revPBE predicts that Hf2N2S (P6_3/mmc, no. 194) (-4.5% biaxial strain in the (0001) plane) has an electron effective mass of 0.39 m₀.
HSE06 gives GaNbTe4 (P2/m, no. 10) a calculated electronic band gap of 0.0 eV.
PBEsol gives RuRhAl2 (P4/mmm, no. 123) a (ρλ)_ab of 10.66 10⁻¹⁶ Ω m², a ρ_0λ along c of 10.75 10⁻¹⁶ Ω m², a Voigt–Reuss–Hill shear modulus of 122.9 GPa, an E_Hill of 310.3 GPa, a stiffness matrix element C11 of 382.1 GPa and a stiffness matrix element C12 of 131.2 GPa.
PET-OMat-S (machine-learned potential) predicts that NaLaO2 (R-3m) has a cell volume per atom of 16 Å³/atom.
rSCAN gives Na2Be3S4 (P-6m2, no. 187) (-1.2% biaxial strain in the (0001) plane) (remark: doubtful) a harmonic average of the effective mass of holes over crystal directions of 0.704 m₀.
In the lab, unstrained NaVO3 (C2/c) shows a band gap of 3.1 eV (powder, 295 K, diffuse reflectance). HSE06 gives α-NaVO3 (C2/c) (+0.5% biaxial strain in the (100) plane) a calculated electronic band gap of 4.8 eV.
Measurements on TaIrTe4 (Pmn21) find a = 3.8, b = 12.47, c = 13.24 Å (single crystal, single-crystal X-ray diffraction, on the paper's own axes). r2SCAN+D3(BJ) gives TaIrTe4 (tantalum iridium tetratelluride) (Pmn2_1, no. 31) (+2% biaxial strain in the (001) plane) a cell length a of 3.858 Å, a unit cell dimension b of 12.80 Å, a lattice parameter c of 13.08 Å, a calculated density of 9.082 g cm⁻³, a mean NN distance of 2.692 Å and a d_min(Te–first shell) of 2.640 Å.
LDA gives brucite MgH2O2 (P-3m1) (+6.75% shear strain between [0001] and [1-100]) a frequency of the lowest Γ-point optical mode (negative values denote imaginary frequencies) of 180.8 1/cm.
PBE+D3(BJ) gives CdCl2-type cadmium dibromide a cell volume per atom of 29 Å³/atom.
PBEsol gives NaBaTiNbO6 (F-43m, no. 216) an electron effective mass of 0.47 m₀.
Experimentally, Ni (Fm-3m) has a C12 of 151 GPa, a C44 of 124.2 GPa (fcc), an ordered moment of 0.62 μB (for Ni, neutron scattering), a Poisson's ratio of 0.31 (293 K), a longitudinal speed of sound of 5.6 km/s (isotropic) and a transverse speed of sound of 3 km/s (isotropic). PBE predicts that fcc nickel has a stiffness matrix element C12 of 157.3 GPa, a stiffness matrix element C44 of 130.5 GPa, a largest local spin magnetic moment μ_spin of 0.667 μB, a Poisson's ratio ν_H in the Hill approximation of 0.292, a longitudinal acoustic velocity (polycrystalline average) of 6.006 km s⁻¹ and a polycrystalline transverse sound velocity of 3.255 km s⁻¹.
PBE gives PtNi3GeSi3 (Pm) a cell volume per atom of 13 Å³/atom.
vdW-DF-cx gives Mn3Ru3Ge2 (Amm2) (on the lattice of Mn3Co3Ge2) a net magnetization of 0.7 μ_B/atom.
WC predicts that B2 HfRu (Pm-3m) has a mean density of states in a window of roughly ±0.2 eV centred on E_F of 0.222 states/eV per atom and an average Fermi velocity of 6.407 10⁵ m/s.
PET-OMat-S (machine-learned potential) gives Hf3VAlSi3 (Pm, no. 6) (+3.6% uniaxial strain along [010]) an elastic strain energy of 11.27 meV per atom and a stress along the uniaxial loading direction (positive for tension) of 5.858 GPa.
PBEsol predicts that monoclinic GaAlO3 (-1% biaxial strain in the (001) plane) has a harmonic average of the effective mass of holes over crystal directions of 3.323 m₀, an elastic strain energy of 2.525 meV per atom and a mean in-plane stress σ_∥ (positive = tensile) of -3.638 GPa.